GGA-PBEsol predicts that Al2As5Ga2In (space group R3m, no. 160) has a volume of 23.9 Å³ per atom.
revPBE+D3(BJ) gives S2Se (space group C2, no. 5) (remark: doubtful: it relaxed to a cell whose proportions differ from the given one's by over 8%) a volume of 21.7 Å³ per atom.
PET-OMat-S (machine-learned potential) predicts that Pt2Ni3Cu (space group P2/m) has a volume of 12.7 Å³ per atom.
GGA-PBE predicts that Ag3Li (space group Fm-3m, no. 225) has a volume of 17.1 Å³ per atom.
PET-OMat-S (machine-learned potential) gives Ag2CuSe4Ta (space group P-42m, no. 111) a volume of 28.0 Å³ per atom.
r²SCAN predicts that AlCu2GaS4 (space group I-4, no. 82) has a volume of 18.5 Å³ per atom.
GGA-PBEsol predicts that Nb4CoSi (space group P4/mcc) has a volume of 15.6 Å³ per atom.
MACE-MPA-0 (machine-learned potential) gives B1 LaSe a volume of 28.4 Å³ per atom. When LaSe (Fm-3m) is measured, the volume is 27.82 Å³/atom (diffraction).
SevenNet-0+D3(BJ) (machine-learned potential) gives BaSrHf2O6 (space group Cmmm) a volume of 14.2 Å³ per atom.
SevenNet-l3i5 (machine-learned potential) gives Ba2O12PbSnTi4 (space group Amm2, no. 38) a volume of 14.8 Å³ per atom.
PET-OMat-S (machine-learned potential) predicts that Cs7K5In2As6 (space group Pm) has a volume of 42.2 Å³ per atom.
PBE+U predicts that zincblende SZn has a volume of 19.7 Å³ per atom. As measured, it has a volume of 19.09 Å³/atom (diffraction).
r²SCAN predicts that Pt6NiIrSi8 (space group Cm) has a volume of 14.6 Å³ per atom.
BLYP gives ordered InSe0.75S0.25 (space group Pm-3m, no. 221) a volume of 27.4 Å³ per atom.
PET-OMAD-S+D3(BJ) (machine-learned potential) gives AlAs2Ga4PSb2 (space group Cm, no. 8) a volume of 23.5 Å³ per atom.
Stillinger-Weber (force field) predicts that Hg5Se4Te (space group I-4m2) has a volume of 29.2 Å³ per atom.
GGA-PBEsol gives SiC (space group P63/mmc) a volume of 8.4 Å³ per atom. In experiments on SiC (R3m), the volume is 10.35 Å³/atom (diffraction).
GGA-PBE predicts that Nb has a volume of 18.1 Å³ per atom. In the lab, it shows a volume of 17.98 Å³/atom (diffraction).
GGA-PBEsol gives CuHf2 (space group C2/m, no. 12) a volume of 18.2 Å³ per atom. Experimentally, CuHf2 (I4/mmm) has a volume of 18.64 Å³/atom (diffraction).
PET-OMat-S+D3(BJ) (machine-learned potential) gives HfIN (space group R-3m, no. 166) a volume of 20.3 Å³ per atom.
r²SCAN gives DyNiSb (space group F-43m) a volume of 21.1 Å³ per atom. In the lab, it shows a volume of 20.92 Å³/atom (diffraction).
DFT-LDA predicts that AuGaTe2 (space group P3m1, no. 156) has a volume of 29.3 Å³ per atom.
MACE-MPA-0 (machine-learned potential) predicts that BNi5Si2Ti (space group Amm2, no. 38) has a volume of 10.9 Å³ per atom.
r²SCAN predicts that ClH2NaO (space group Cmcm, no. 63) has a volume of 13.9 Å³ per atom.
GGA-PBE gives MgZnTe2 (space group P3m1) a volume of 32.0 Å³ per atom.
PBE+D3(BJ) gives ordered Sn0.5Ge0.5 (space group Pmma, no. 51) a volume of 29.3 Å³ per atom.
PW91 gives CdTe a volume of 36.3 Å³ per atom. In experiments on CdTe (F-43m), the volume is 34.01 Å³/atom (diffraction).
GGA-PBEsol predicts that Ge2MoSi2Ti (space group C2, no. 5) has a volume of 14.4 Å³ per atom.
DFT-LDA predicts that HfS2Se2Zr (space group C2, no. 5) has a volume of 26.7 Å³ per atom.
GGA-PBEsol predicts that ordered PbTe0.25S0.75 (space group Pm-3m, no. 221) has a volume of 27.9 Å³ per atom.
GGA-PBE predicts that Bi3O4ScSe2 (space group Amm2, no. 38) has a volume of 18.3 Å³ per atom.
PET-MAD-S 1.6+D3(BJ) (machine-learned potential) gives Se2Si (space group Ibam, no. 72) a volume of 28.1 Å³ per atom. Experiment gives Se2Si (Ibam) a volume of 28.28 Å³/atom (diffraction).